formula, space group, case, functional, remark, result, expt.
Co2CuAl2, R3m, -, LAK, -, DOS near EF (about ±0.2 eV) 0.503 states/eV per atom; spin polarization P close to the Fermi level -33.61 %; largest local magnetic moment (spin contribution) 2.032 μ_B, -
Fe2PtNi, #139, -, EAM (force field), without LO-TO splitting, highest phonon wavenumber at q = 0 (without LO–TO splitting) 269 1/cm, -
PrVO3, Pm-3m, -, SCAN, "doubtful: the run may have ended in a false, metastable or unconverged electronic or spin state", DOS near EF (about ±0.2 eV) 1.499 states/eV per atom; spin polarization P close to the Fermi level 99.98 %, -
GeSi4C4Sn, #44, ε_biax = -1% in the (001) plane, DFT (PBE), -, a 3.097 angstrom; b-axis length 17.83 angstrom; lattice constant c 4.679 angstrom; theoretical density 4.520 g cm⁻³; avg. NN distance rNN 1.982 angstrom; shortest Si–neighbor distance in the first coordination shell 1.873 angstrom, -
NbWTiVO8, #8, -, DFT-LDA, -, V/N 12 A^3/atom, -
Cd2HgF6, #164, ε_biax = -1.5% in the (0001) plane, r2SCAN meta-GGA, -, average electron effective mass 0.43 m_e, -
MoSi2-type Hf2Cu, #139, ε_biax = -0.8% in the (001) plane, r2SCAN meta-GGA, -, a 3.135 angstrom; lattice constant c 11.23 angstrom; theoretical density 12.65 g cm⁻³; avg. NN distance rNN 2.825 angstrom; shortest Cu–neighbor distance in the first coordination shell 2.825 angstrom; distance from Cu to its farthest first-shell neighbor 3.135 angstrom, "unstrained Hf2Cu (C11b, I4/mmm): a = 3.164, c = 11.153 Å"
GeBiSbTe4, I-4m2, -, MACE-MPA-0 (machine-learned potential), -, lowest zone-center optical phonon frequency (negative if imaginary) -93.26 1/cm, -
ZrSiS, P4/nmm, "+2.4% biaxial strain in the (001) plane, other dimensions held", MACE-MPA-0+D3(BJ) (machine-learned potential), without LO-TO splitting, highest phonon wavenumber at q = 0 (without LO–TO splitting) 322 1/cm, "unstrained ZrSiS (tetragonal PbFCl-type, P4/nmm): highest zone-centre phonon = 347 cm⁻¹ (single crystal, 300 K, Raman spectroscopy)"
pyrite-type RuO2, -, under 3 GPa, DFT (PBEsol), -, V/N 9 A^3/atom, RuO2 (P42/mnm) at ambient pressure: volume = 10.46 Å³/atom (diffraction)
rhombohedral perovskite BiAlO3, -, ε_biax = -1.5% in the (0001) plane, r²SCAN+D4, -, calculated min. direct gap 3.397 eV, -
RbKCl2, #123, uniaxial strain ε = +0.5% along [100], DFT (PBE), without LO-TO splitting, highest phonon wavenumber at q = 0 (without LO–TO splitting) 134 1/cm, -
Ni2B, I4/mcm, +1% biaxial strain in the (100) plane, DFT (PBE), -, DOS near EF (about ±0.2 eV) 0.626 states/eV per atom; strain energy 2.036 meV atom⁻¹, -
ZrPt3Si3Ge, #6, -, PET-OMAD-S (machine-learned potential), -, incompressibility 150 GPa, -
InBSb2, #160, -, PET-OMat-S (machine-learned potential), -, polycrystalline shear modulus in the Voigt-Reuss-Hill approximation 15.36 GPa; E_Hill 41.55 GPa; elastic modulus C11 59.53 GPa; elastic modulus C12 26.58 GPa; elastic modulus C13 51.48 GPa; elastic modulus C33 95.85 GPa, -
ZrNbRu2Si2, #6, under 6 GPa, PET-OMAD-S (machine-learned potential), -, V/N 15 A^3/atom, -